Calculated properties

Within PBEsol+U, trigonal CuScSe2 (No. 156) is found to have a V/N of 20.4 Å3/atom.
Within MACE-MPA-0 (machine-learned potential), anatase TiO2 is found to have a V/N of 11.8 Å3/atom. As measured, TiO2 (I41/amd) has a volume of 11.36 Å³/atom (diffraction).
hexagonal LaRhZn (No. 189) was studied in HSE06, where its electronic density of states near the Fermi level (within about 0.2 eV) equals 0.376 states/eV per atom.
orthorhombic HfV2Ta6C6 (No. 71) (-3.6% (010) biaxial strain) was studied in PBEsol, where its strain energy equals 55.73 meV per atom and its mean in-plane stress σ∥ (positive = tensile) equals -21.52 GPa.
monoclinic Ag2CuAu9 (No. 12) (+0.75% (100) biaxial strain) was studied in EAM (force field), where its V/N equals 16.6 Å3/atom.
Within HSE06, wurtzite GaAs (sheared by +5.4% between the [0001] and [1-100] axes) is found to have a calculated smallest direct gap of 1.204 eV, a median optical transition energy of 4.723 eV, a strain energy of 8.103 meV per atom and a stress in shear of 2.095 GPa. Experimentally, unstrained GaAs (sphalerite, F-43m) has a band gap of 1.42 eV (298 K).
ferberite (FeWO4) (P2/c) (+1.5% biaxial strain in the (001) plane) was studied in r2SCAN, where its distance from O to its farthest first-shell neighbor equals 2.138 Å and its strain perpendicular to the (001) plane equals -1.102 %.
Au6Sn2Bi3Sb (Amm2) (-1.6% uniaxial strain along [001]) was studied in HSE12, where its calculated electronic band gap equals 0.00 eV.
orthorhombic Au6PbBi (No. 25) was studied in r2SCAN, where its V/N equals 21.1 Å3/atom.
tetragonal ordered Ba0.5Sr0.5Co2P4 (No. 123) was studied in PBEsol+DMFT, where its max. long-lived d moment (PM state) equals 0.184 μ_B, its largest equal-time local magnetic moment of any d shell equals 1.356 μ_B and its quasi-particle mass in units of the bare band mass equals 1.278.
cubic MgIrNiGa (No. 216) was studied in PBEsol, where its ΔHf equals -0.38 eV per atom.
Within EAM (force field), monoclinic Ti2W5 (No. 12) (uniaxially strained by -0.8% along [010]) is found to have a V/N of 16.3 Å3/atom.
trigonal In2Al4As5P (No. 156) was studied in GFN1-xTB (tight binding) (remark: without LO-TO splitting), where its highest phonon wavenumber at q = 0 (without LO–TO splitting) equals 396 cm⁻¹.
Within r2SCAN+D4, tetragonal Ba2MgF6 (No. 139) is found to have a calculated smallest direct gap of 7.716 eV.
Within vdW-DF2, orthorhombic MnFeIr2Co2In2 (No. 23) (remark: doubtful: it includes the strain energy of another functional's geometry) is found to have a ΔHf of 0.13 eV per atom.
Within r2SCAN, rhombohedral Si4CSn3 (No. 160) (external pressure of 3 GPa) is found to have a lattice parameter a of 3.953 Å, a unit-cell parameter c of 39.30 Å, a density of 4.501 g/cm3, a mean nearest-neighbour distance of 2.347 Å, a distance from tin to the closest atom in its first coordination shell of 2.190 Å and a distance from Sn to its farthest first-shell neighbor of 2.560 Å.
tetragonal TaTiNb4Ge4 (No. 83) (+1.5% (110) biaxial strain) was studied in PBEsol, where its electronic density of states near the Fermi level (within about 0.2 eV) equals 0.563 states/eV per atom, its strain energy equals 7.417 meV per atom and its mean in-plane stress σ∥ (positive = tensile) equals 4.915 GPa.
tetragonal UFeAs2 (No. 129) (uniaxially strained by +2% along [100]) was studied in LDA, where its magnetic moment per atom equals 0.00 μB/atom.
Within PBE0, triclinic C4Cl4S3 (No. 2) (-0.75% (001) biaxial strain) is found to have a calculated electronic band gap of 3.92 eV.
Within SevenNet-l3i5 (machine-learned potential), TiNbNi2Zn2 (P-3m1) (+0.75% biaxial strain in the (0001) plane) is found to have a strain energy of 1.324 meV per atom and a mean in-plane stress σ∥ (positive = tensile) of 2.034 GPa.
Within sX-LDA, monoclinic ordered BiGaTe1.5S1.5 (No. 6) (same cell size and shape as Bi2In2Te3S3) is found to have a calculated smallest direct gap of 0.670 eV.
Within r2SCAN+D3(BJ), NbS2 (Fmm2) is found to have an electronic density of states near the Fermi level (within about 0.2 eV) of 0.892 states/eV per atom and a mean magnitude of the group velocity on the Fermi surface of 2.288 10⁵ m/s.
Within PET-MAD-S 1.6 (machine-learned potential), tetragonal YHfSb (No. 129) is found to have a lowest q = 0 optical phonon frequency ν_opt (minus sign if imaginary) of 80.98 cm⁻¹.
Within r2SCAN+D4, triclinic C9H3BCl4F2N2 (No. 2) (external pressure of 3 GPa) is found to have a hole effective mass (harmonic mean over directions) of 1.938 m_0.